Calculated properties

Within PBEsol, elemental iron (Fm-3m) ([001]–[110] shear strain: +3.6%) is found to have a mean distance to the closest neighbouring atom of 2.376 Å, a shortest Fe nearest-neighbour distance of 2.376 Å and a longest Fe–X distance (X = first-shell neighbor) of 2.437 Å.

Within r2SCAN, BaZn2Si (Cmcm) is found to have a cell volume per atom of 22.9 Å³ per atom.

Within PBEsol+DMFT, ZrWCoSi2 (I-4m2) (+1.5% equibiaxial strain in (001)) is found to have a long-time d-shell moment in the paramagnet (maximum over sites) of 0.500 μB, a largest instantaneous d-shell moment m_inst of 1.484 μB and a quasiparticle mass enhancement factor m*/mb of 1.408.

Within r2SCAN, AlB2-type titanium diboride is found to have an elastic stiffness constant C33 of 467.0 GPa, an elastic stiffness constant C44 of 267.3 GPa, a ν_VRH of 0.117, a speed of sound (longitudinal, polycrystalline) of 11.70 km s⁻¹, a S-wave velocity of the polycrystalline material of 7.707 km s⁻¹ and a Debye temperature derived from elastic moduli of 1230 K. In the lab, it shows a C33 of 432 GPa (single crystal, dynamic resonance), a C44 of 262.6 GPa (single crystal, 300 K), a Poisson's ratio of 0.1144 (ceramic, hot pressed, 98.9% TiB2, 1% void fraction), a longitudinal speed of sound of 11000 m/s, or 11 km/s (ceramic, hot-pressed armor-grade), a transverse speed of sound of 7000 m/s (ceramic) and a Debye temperature of 807 K (calorimetric, low-temperature heat capacity).

Within r2SCAN, CaSnCl6 (P312) is found to have a G_VRH of 13.17 GPa, an isotropic Young's modulus in the Voigt–Reuss–Hill (VRH) scheme of 34.01 GPa, an elastic stiffness constant C11 of 41.53 GPa, an elastic stiffness constant C12 of 16.86 GPa and an elastic stiffness constant C13 of 19.76 GPa.

Within HSE06+D3, LaZnGeI (R-3m) (+2.4% equibiaxial strain in (0001)) is found to have a theoretical Eg of 1.18 eV.

La2SbSe (R-3m) was studied in SevenNet-0 (machine-learned potential), where its cell volume per atom equals 31.8 Å³ per atom.

Within rVV10, RhC6N6H3 (P-31m) (+1.2% equibiaxial strain in (0001)) (remark: doubtful: it relaxed to a cell whose proportions differ from the given one's by over 8%) is found to have a theoretical lowest direct band-gap energy E_dir of 5.101 eV.

Within PBEsol, MnCo3Te2Se2 (Cmm2) is found to have a speed of sound (longitudinal, polycrystalline) of 3.493 km s⁻¹, a S-wave velocity of the polycrystalline material of 1.653 km s⁻¹ and a Debye temperature derived from elastic moduli of 207.9 K.

Within GFN1-xTB (tight binding), B2PAs (R3m) is found to have a harmonic mean of the directional hole effective masses of 0.216 m_0.

carbon diselenide (Pa-3) (at 1.5 gigapascals) was studied in r2SCAN+rVV10, where its cell volume per atom equals 25.9 Å³ per atom.

Within PBEsol, TlVN2 (Fd-3m) is found to have a K0 of 117 GPa.

K2BiRuO6 (Fm-3m) (same cell size and shape as K2NbRuO6) was studied in PBEsol, where its density of states within about 0.2 eV of the Fermi energy equals 0.326 states/eV per atom, its near-EF spin polarization equals 65.78 %, its G_VRH equals 105.7 GPa, its isotropic Young's modulus in the Voigt–Reuss–Hill (VRH) scheme equals 270.0 GPa, its elastic stiffness constant C11 equals 464.0 GPa and its elastic stiffness constant C12 equals 71.54 GPa.

Pb2Sn2MgS5 (R3m) (at 8 gigapascals) was studied in PET-OMAD-S (machine-learned potential), where its cell volume per atom equals 20.8 Å³ per atom.

Within HSE06, scandium(III) oxide (C2/m) is found to have a theoretical Eg of 5.51 eV. When Sc2O3 (Ia-3) is measured, the band gap is 5.7 eV.

Within optPBE-vdW, rhombohedral NiLa2MnO6 (R-3) is found to have an E_form of -2.72 eV atom⁻¹.

Mn2GeCl6 (C2/m) was studied in r2SCAN+rVV10, where its theoretical Eg equals 2.94 eV.

Within PBEsol, ordered NaMgAs0.5P0.5 (P-4m2) is found to have a cell volume per atom of 21.9 Å³ per atom.

Lu2AsTe (P-3m1) was studied in r2SCAN+SOC (remark: doubtful: it includes the strain energy of another functional's geometry), where its E_form equals -1.50 eV atom⁻¹.

ordered Mg0.75Cd0.25F2 (Cmmm) (biaxially strained by +3% in the (100) plane, cell otherwise fixed) was studied in PET-OMat-S (machine-learned potential), where its ΔE vs. the undeformed cell equals 14.28 meV per atom and its mean in-plane stress (negative in compression) equals 5.636 GPa.

Ba2Hf2ZrO8 (C2/m) was studied in PBE0, where its theoretical Eg equals 6.42 eV.

Sr3NiBi2O9 (P-3m1) was studied in HSE06, where its theoretical Eg equals 0.00 eV.

Within LDA, LiS2 (Pa-3) is found to have a density of states within about 0.4 eV of the Fermi energy of 0.801 states/eV per atom.

Within MS2, GeSc2S4 (Fmmm) is found to have a density of states within about 0.4 eV of the Fermi energy of 0.204 states/eV per atom.

Within r2SCAN, Zr6N (P-31m) ([11-20] axis strained uniaxially by +0.5%) is found to have a cell volume per atom of 20.8 Å³ per atom.

Pt10PbSi (Pmmm) was studied in r2SCAN, where its crystallographic density Dx equals 19.30 g/cm3, its mean distance to the closest neighbouring atom equals 2.741 Å, its cell parameter a equals 3.977 Å, its unit-cell parameter b equals 4.017 Å, its c equals 11.78 Å and its Si-site bond length averaged over the 12 nearest neighbours equals 2.725 Å.

RbCuCoTe2 (I-4m2) was studied in LDA, where its net magnetic moment μ equals 0.46 Bohr magnetons per atom.

Sc3CoCu2Al3 (P-62m) was studied in MS-B86bl, where its cell volume per atom equals 16.5 Å³ per atom.

Within PBEsol, Pb2NiF6 (P-3m1) (same cell size and shape as Ba2NiF6) is found to have a maximum site-projected spin moment of 1.648 μB.

CePdAs2 (P4/nmm) was studied in r2SCAN, where its density of states within about 0.2 eV of the Fermi energy equals 0.887 states/eV per atom, its G_VRH equals 45.92 GPa, its isotropic Young's modulus in the Voigt–Reuss–Hill (VRH) scheme equals 119.9 GPa, its elastic stiffness constant C11 equals 171.0 GPa, its elastic stiffness constant C12 equals 77.01 GPa and its elastic stiffness constant C13 equals 70.02 GPa.

Within TASK, ordered Hg0.25Zn0.75S (P3m1) is found to have a harmonic mean of the directional hole effective masses of 0.620 m_0.

Sc2MnCo3 (Cmmm) was studied in PBEsol, where its density of states within about 0.2 eV of the Fermi energy equals 0.461 states/eV per atom, its near-EF spin polarization equals 50.40 % and its maximum site-projected spin moment equals 2.950 μB.